Simulation summary

beta-gallium oxide by HSE06@PBE -> theoretical band gap Eg 4.0 eV; vs measured: band gap = 4.9 eV (monoclinic)
S2Sc2Se, 2D sheet by DFT-PBE -> theoretical band gap Eg 1.4 eV
HfZrO4 (P21/m), (010) surface, 5.4 Å film by HSE06@PBE -> theoretical band gap Eg 5.6 eV
MoNbS6W (Cm, monoclinic) by rev-vdW-DF2 -> theoretical band gap Eg 0.0 eV
orthorhombic germanium monosulfide (Pnma, orthorhombic), 2D sheet, 1L by revPBE -> theoretical band gap Eg 1.7 eV; vs measured: GeS (Pnma): band gap = 1.6 eV (nanostructure, 60 layers, absorption edge)
wurtzite aluminum antimonide(10-10), 7.5 Å thick film by HSE06@PBE -> theoretical band gap Eg 1.6 eV; vs measured: bulk AlSb (F-43m): band gap = 1.65 eV (300 K)
calcite-type indium borate by PBE+U -> theoretical band gap Eg 2.5 eV; vs measured: band gap = 5.3 eV (calcite type, powder)
AlGeNa3Se(0 1 0) (Ima2, orthorhombic), 6.9 Å thick film by HSE06@PBE -> theoretical band gap Eg 1.0 eV